Computed values

EuCd2P2 (#164) was studied in HSE, where its formation enthalpy equals -0.71 eV atom⁻¹.
Within vdW-DF-cx, LuNiSi3 (#65) is found to have a longitudinal sound velocity of 6.06 km/s, a transverse acoustic velocity of 3.60 km/s and a TD of 474 K.
Hg3AsS4Br (#186) was studied in r2SCAN, corrected for spin-orbit coupling, where its formation enthalpy equals -0.29 eV atom⁻¹.
In4Se3 (Pnnm) was studied in BLYP (remark: it relaxed far from the starting structure), where its longitudinal sound velocity equals 2.08 km/s, its transverse acoustic velocity equals 1.26 km/s and its TD equals 123 K. In the lab, it shows a longitudinal speed of sound of 3.15 km/s (polycrystal, ultrasonic measurement), a transverse speed of sound of 1.81 km/s (polycrystal, ultrasonic measurement) and a Debye temperature of 198 K (from elastic constants, ultrasonic pulse-echo).
spinel CdFe2O4 (#227) was studied in revPBE+D3, where its lattice parameter along the a axis equals 8.752 Å. Measurements on CdFe2O4 (Fd-3m) find a = 8.684 Å (spinel).
Within optB88-vdW, W5Si3-type Cr5Si3 is found to have a formation enthalpy of -0.21 eV atom⁻¹. Experimentally, Cr5Si3 (I4/mcm) has a formation enthalpy of -50.5 kcal/mol (298 K).
Within optB88-vdW, LaCuOSe (P4/nmm) is found to have a lattice parameter along the a axis of 4.076 Å and a cell parameter along the c axis of 8.801 Å. As measured, it has a = 4.067, c = 8.797 Å (powder, X-ray diffraction).
Within revPBE+D3, CsCuZrS3 (#63) is found to have a formation enthalpy of -1.31 eV atom⁻¹.
Within GGA-PBE, Magnéli phase V5O9 is found to have a formation enthalpy of -2.35 eV atom⁻¹. As measured, it has a formation enthalpy of -3393 kJ/mol (powder, 298.15 K, combustion calorimetry).
CeCu2Si2 (#139) was studied in PBE+D3, where its formation enthalpy equals -0.59 eV atom⁻¹.
Within vdW-DF2, rutile MnF2 is found to have an elastic stiffness c33 of 148 GPa, an elastic stiffness c44 of 25.5 GPa and an elastic stiffness c66 of 61.4 GPa. In experiments on MnF2 (P42/mnm), the C33 is 169.1 GPa (single crystal, 200 K, ultrasonic velocity), the C44 is 30.9 GPa (rutile, single crystal, resonance frequency) and the C66 is 69.4 GPa (rutile, single crystal, resonance frequency).
Within optB86b-vdW, KBO2 (#167) is found to have a formation enthalpy of -2.43 eV atom⁻¹. In the lab, KBO2 (R-3c) shows a formation enthalpy of -2.543 eV/atom (298.15 K).
Ni2NbAl (#225) was studied in BEEF-vdW, with its ensemble's spread, where its formation enthalpy equals -0.44 eV atom⁻¹.
Within LDA, Lu5In3 (P63/mcm) is found to have a cell volume per atom of 24.8 Å³ per atom.
Within BEEF-vdW, alpha-Mg3Bi2 is found to have a formation enthalpy of -0.17 eV atom⁻¹. Measurements on it find a formation enthalpy of -155 kJ/mol (La2O3 type (D5_2), 298 K).
Ba2Cu3O4Cl2 (#139) was studied in AM05, where its longitudinal sound velocity equals 4.20 km/s, its transverse acoustic velocity equals 2.21 km/s and its TD equals 257 K.
Within PBE+D3, fcc Au is found to have a lattice parameter along the a axis of 4.102 Å. As measured, it has a = 4.079 Å (fcc, 298 K, X-ray diffraction).
Within revPBE, CsCl-type TmCd (#221) is found to have a formation enthalpy of -0.30 eV atom⁻¹.
Within r2SCANh, Tl2CeP2S7 (P21/c) is found to have a lattice parameter along the a axis of 9.564 Å, a lattice parameter b of 6.766 Å, a cell parameter along the c axis of 20.692 Å and a β angle of 108.96 deg.
Within DD-RSH-CAM, B4C (Cm) (on the r2SCAN structure) is found to have a calculated E_gap of 4.04 eV. When B4C (R-3m) is measured, the band gap is 2.09 eV (boron carbide, exact stoichiometry not stated; later revised value).
Within RPBE, Heusler Rh2CuSn (Fm-3m) is found to have a formation enthalpy of -0.32 eV atom⁻¹.
Within r2SCAN+rVV10, corrected for spin-orbit coupling, Ta2NiS5 (#63) is found to have a calculated E_gap of 0.00 eV. When Ta2NiS5 (Cmcm) is measured, the band gap is 0.3 eV (single crystal, 15 K, electronic Raman scattering).
KAg2SbS4 (#121) was studied in BEEF-vdW, where its cell volume per atom equals 27.0 Å³ per atom. Measurements on it find a volume of 25.01 Å³/atom (diffraction).
monoclinic MgWO4 was studied in LAK, under hydrostatic pressure, where its bulk modulus B equals 151 GPa. Measurements on MgWO4 (P2/c) find a bulk modulus of 160 GPa (wolframite, powder, high-pressure x-ray diffraction).